formula  symmetry  theory  computed electronic band gap [eV]  expt.
Ba2 O5 W1  Pnma, No. 62  r2SCAN  3.25  band gap = 3.9 eV (powder, UV-vis diffuse reflectance)